Simulation summary

- Br2Cd (#166), cell parameters taken from CdCl2: HSE06@PBE calculated E_g 3.78 eV; vs lab value: unstrained Br2Cd (R-3m): band gap 4.47 eV
- β-N4Si3: HSE06@PBE calculated E_g 5.78 eV; vs lab value: N4Si3 (amorphous): band gap 5.0 eV (stoichiometric)
- ordered Ge1.5Si1.5N4 (#5), uniaxial [001] strain of +2.4%, laterally clamped: HSE06@PBE calculated E_g 4.46 eV
- Sn2SbI (P3m1): SCAN calculated E_g 0.00 eV
- LiO2Sc (#92), cell parameters taken from LiAlO2: GGA-PBE calculated E_g 4.51 eV
- GeHfO8Si2 (#6): HSE06@PBE calculated E_g 3.92 eV
- double perovskite AgCs2F6In (#225): GW (G0W0@PBE) calculated E_g 4.72 eV
- AlGa2LuO6 (#146), +2% uniaxial deformation along [0001]: r2SCAN meta-GGA calculated E_g 3.92 eV
- InAl2B2N5 (R3m): GGA-PBEsol calculated E_g 0.97 eV
- delafossite CuO2Rh (#166), +1.6% uniaxial deformation along [1-100]: GW (G0W0@PBE) calculated E_g 1.43 eV; vs lab value: unstrained CuO2Rh (3-layer polytype, R-3m): band gap 1.9 eV (powder, absorption edge in diffuse reflectance)
- O4SiTi (#216), shear strain of +1.2% between the [110] and [001] directions: r2SCAN meta-GGA calculated E_g 4.44 eV
- B-O5Ta2, +0.75% equibiaxial strain in (010): GGA-PBEsol calculated E_g 3.07 eV; vs lab value: unstrained O5Ta2 (phase not stated): band gap 4.0 eV
- Hf2O7Y2 (#227), cell parameters taken from Y2Ru2O7: r2SCAN meta-GGA calculated E_g 3.48 eV
- AlCCrTi (#164), -1% equibiaxial strain in (0001): r2SCAN meta-GGA calculated E_g 0.00 eV
- β-Mg2P2O7 (C2/m): r2SCAN meta-GGA calculated E_g 6.27 eV
- ordered Hf0.5Zr0.5N (#187), +0.5% uniaxial deformation along [1-100]: optB86b-vdW calculated E_g 0.00 eV
- SnSi7 (P-43m), +1.5% uniaxial strain along [110]: PBEsol+SOC (remark: doubtful: the gap is so narrow that the bands may be crossed or inverted) calculated E_g 0.04 eV
- GeLi8O8Ti (#38): DFT-LDA calculated E_g 4.35 eV
- ordered W0.5Mo0.5S1.75Se0.25 (#8), +0.5% uniaxial deformation along [001]: GFN1-xTB (tight binding) calculated E_g 1.75 eV
- HOY (#70): HSE06 hybrid DFT calculated E_g 3.35 eV; vs lab value: HOY (fcc): optical gap 3.6 eV (film, direct allowed transitions, approximate value)
- stannite Cu2GeHgS4, +2.25% equibiaxial strain in (001): r2SCAN meta-GGA (remark: doubtful: the gap is so narrow that the bands may be crossed or inverted) calculated E_g 0.11 eV; vs lab value: unstrained Cu2GeHgS4 (high-temperature orthorhombic, Pmn21): band gap 1.6 eV
- CrKO2 (#12), +2% equibiaxial strain in (100): GGA-PBEsol calculated E_g 1.49 eV
- CaLiSb (#129), +2% equibiaxial strain in (001): HSE06 hybrid DFT calculated E_g 1.50 eV
- Co4Ni3Cu (Pmmm), -1.5% uniaxial strain along [010]: DFT-LDA calculated E_g 0.00 eV
- Ru2GeSi (P21): GW (G0W0@PBEsol) (remark: doubtful: the step to a band edge, which was taken from another method's bands, may not hold here) calculated E_g 0.32 eV; vs lab value: RuSi0.5Ge0.5 (alloy, P213): band gap 0.2 eV (electrical transport)
- ordered Ga0.5Al0.5N (#156), -0.5% equibiaxial strain in (0001): HSE06@PBE calculated E_g 3.75 eV
- Br4CoNi, nanosheet, +2.25% equibiaxial in-plane strain: WC calculated E_g 0.38 eV
- MoN2Ti (#187), uniaxial [0001] strain of +1.5%, laterally clamped: GGA-PBE calculated E_g 0.00 eV
- ordered PbSe0.5Te0.5 (#8): PBE0 calculated E_g 1.43 eV; vs lab value: PbSe0.5Te0.5 (alloy, Fm-3m): band gap 0.3 eV (300 K, optical gap)
- NaCl-type BrRb: DFT-LDA calculated E_g 3.83 eV; vs lab value: band gap 7.2 eV (rock salt, mostly low-temperature values)
- Ga2LaO6Y (#155): HSE06@PBE calculated E_g 5.07 eV
- PbBi5 (P-62m), at 3 GPa: PBE+D3 calculated E_g 0.00 eV